Simulation summary

* LaScAl2O6 in Fm-3m: PBEsol lowest optical phonon at the zone centre (negative if imaginary) -314.1 cm⁻¹
* MgCdNF in P3m1, at 3 GPa: PBEsol (remark: without LO-TO splitting) highest zone-center phonon 572 cm⁻¹
* monoclinic HfO2 in P21/c, biaxially strained by -4.5% in the (010) plane: GLLB-SC hole mass (harmonic mean over directions) 1.249 m_e
* CdMgSSe in P3m1, +1% biaxial strain in the (11-20) plane: MACE-MPA-0 (machine-learned potential) volume 27 Å³ per atom
* HfZr2TiO8 in Pmm2: SevenNet-0+D3(BJ) (machine-learned potential) formation energy -3.3 eV per atom
* Hf2ZrNbO8 in Amm2: SevenNet-l3i5 (machine-learned potential) shear modulus (Hill average) 43.76 GPa, Young's modulus (Hill average) 120.8 GPa, Poisson's ratio (Hill average) 0.380, longitudinal speed of sound in a polycrystal 5.268 km/s, transverse speed of sound in a polycrystal 2.320 km/s, elastic Debye temperature 346.6 K
* shandite Pb2Ni3S2, biaxially strained by -1.5% in the (0001) plane: PBEsol volume 17 Å³ per atom; vs measured: unstrained Pb2Ni3S2 (R-3m): volume 17.51 Å³/atom (diffraction)
* tetragonal CrCuKN2 in P-4m2: PET-OMat-S (machine-learned potential) lowest optical phonon at the zone centre (negative if imaginary) 76.33 cm⁻¹
* trigonal AlIn3N2P2 in P3m1: MACE-MPA-0 (machine-learned potential) formation energy -0.1 eV per atom
* hexagonal NbLuSe4 in P-6m2, biaxially strained by +1% in the (0001) plane: PBE+D3(BJ) strain normal to the (0001) plane -0.715 %
* orthorhombic Ru3MoZr2Si3 in Amm2: LDA density of states within about 0.2 eV of the Fermi level 0.563 states/eV per atom
* trigonal Al2NP in P3m1, biaxially strained by -1.2% in the (0001) plane: RPBE volume 15 Å³ per atom